Calculated properties

thallium bismuth ditelluride, slab cut parallel to the (112̄0) plane, thickness ≈ 11 Å, Sb substituted for the outermost Bi | DFT (PBEsol) | work function 4.4 eV
C11b niobium disilicide | DFT (PBE) | density of states within about 0.4 eV of the Fermi level 0.347 states/eV per atom
PdAu₃, slab cut parallel to the (111) plane, thickness ≈ 9 Å, Fe substituted for the outermost Au | vdW-DF-cx | net moment 1.2 μB per atom
moissanite-6H (carborundum), Sb_{Si} (site 1 of 3), with 16.7% antimony | PBE0@PBE (remark: doubtful) | computed widest gap near the Fermi level 1.845 eV [measured: undoped SiC (6H, P63mc): band gap 2.86 eV (300 K)]
C15 MgZn₂ (space group Fd3̄m) | r2SCAN meta-GGA | density of states within about 0.4 eV of the Fermi level 0.244 states/eV per atom
VSiC₂ (space group R3m), In_{V}, 1/7 substitution | DFT (PBE) (remark: doubtful: it includes the strain energy of another functional's geometry) | substitution energy 1.6 eV
SrCuP (space group P63/mmc) | revPBE | density of states within about 0.4 eV of the Fermi level 0.122 states/eV per atom
antifluorite dimagnesium germanide (space group Fm3̄m) | DFT (PBE) | shear modulus (Hill average) 42.99 GPa | Young's modulus (Hill average) 100.4 GPa | elastic constant C11 108.9 GPa | elastic constant C12 21.16 GPa | elastic constant C44 42.41 GPa | Poisson's ratio (Hill average) 0.168 [measured: shear modulus 46.9 GPa (single crystal, isotropic average of measured single-crystal elastic constants), C11 117.9 GPa (sound velocities), C12 23 GPa (sound velocities), C44 46.5 GPa (sound velocities)]
Ga₃Te₂Se (space group Cm) | PBE+D3(BJ) | energy of formation -0.4 eV per atom
ZrSnSe₄ (space group P2/m), freestanding sheet, number of layers: 1 | PET-OMAD-S (machine-learned potential) (remark: doubtful: it includes the strain energy of another functional's geometry) | energy of formation -0.8 eV per atom
TaSnSe4 (space group P-3m1), Nb substituting for Ta, 16.7% Nb | DFT-LDA (remark: doubtful) | density of states within about 0.4 eV of the Fermi level 0.566 states/eV per atom
GeSi₂N₄ (space group Cc), neutral V_{N} (site 2 of 4), 28 atoms per supercell | DFT (PBEsol) | net spin moment of the cell 1 μB | largest spin moment on one atom 0.058 μB
In2PAs (space group R3m) | B3LYP | computed widest gap near the Fermi level 0.629 eV | computed gap between filled and empty levels 0.629 eV
ordered Hg₀.₅Zn₀.₅Se (space group R3m) | DFT (PBEsol) | volume 26 Å³ per atom
lonsdaleite (carbon) (space group P6₃/mmc), (101̄1)-oriented surface, H-capped slab of thickness 16.4 Å | optB88-vdW (remark: doubtful) | computed band gap 3.7 eV [measured: bulk C (diamond, Fd-3m): band gap 5.47 eV]
C15 yttrium dialuminide | PBEsol+SOC | density of states within about 0.4 eV of the Fermi level 0.525 states/eV per atom
ordered In₀.₈Ga₀.₂As (space group R3m), (112̄0)-oriented surface, t_film = 8.5 Å | DFT (PBEsol) | mean distance to the nearest neighbour 2.567 Å | distance between the film's outermost nuclei 7.081 Å | shortest distance between two atoms 2.430 Å
pyrite-type zinc diselenide | DFT (PBEsol) | lattice constant a 6.233 Å [measured: a = 6.29 Å (pyrite, synthesized under high pressure)]
InAl3 (space group P63/mmc) | DFT (PBE) | volume 20 Å³ per atom
copper thiogallate (space group P3m1), (112̄0)-oriented surface, t_film = 3.7 Å | DFT (PBEsol) | ionization potential 5.5 eV
ordered Cd₂Sn₀.₅Si₀.₅O₄ (space group F4̄3m) | r2SCAN meta-GGA | energy of formation -1.7 eV per atom
TiIrSi₂ (space group P2₁/m) | PET-OMat-S (machine-learned potential) | volume 14 Å³ per atom
ordered Hf₀.₂₅Ti₀.₇₅ (space group Imm2), (100)-oriented surface, t_film = 6.0 Å | DFT (PBEsol) | mean distance to the nearest neighbour 2.759 Å | distance between the film's outermost nuclei 4.332 Å | shortest distance between two atoms 2.735 Å
cadmium silicon diarsenide (space group R3m), neutral V_{Cd}, 28 atoms per supercell | DFT (PBEsol) | mean outward shift of the defect site's first shell of neighbours -0.491 Å | largest shift of a host atom 0.643 Å
ordered Ga₀.₅Al₀.₅As₀.₅Sb₀.₅ (space group Pm) | r2SCAN meta-GGA | energy of formation -0.4 eV per atom
WTiO4 (space group Cmmm), (010) surface, 3.4 Å film | optB88-vdW | density of states within about 0.2 eV of the Fermi level 0.716 states/eV per atom
ordered In₀.₅Al₀.₅Sb₀.₂₅As₀.₇₅ (space group R3m), Hg_{Al} (next to 1 As and 3 Sb), 1/8 substitution | DFT (PBEsol) (remark: doubtful: the moment doesn't fit the electron count, so bands are partly filled on this k-mesh) | net spin moment of the cell 0.632 μB | largest spin moment on one atom 0.069 μB
Si₂CGe (space group P6₃mc), (101̄0)-oriented surface, t_film = 5.9 Å | DFT (PBEsol) | work function 4.6 eV
ordered In₀.₂Ga₀.₄Al₀.₄Sb (space group R3m) | MACE-MPA-0+D3(BJ) (machine-learned potential) | bulk modulus 53 GPa
chalcopyrite MgSiAs2 (space group I-42d), (110) surface, 6.3 Å film | r2SCAN meta-GGA | electron affinity 4.7 eV
ordered PbS₀.₅Se₀.₂₅Te₀.₂₅ (space group C2/m), (100)-oriented surface, t_film = 21.1 Å | DFT (PBE) | ionization potential 5.1 eV
Ta₄WC₅ (space group I4/m), (100)-oriented surface, t_film = 14.1 Å | DFT (PBE) | computed band gap 0.0 eV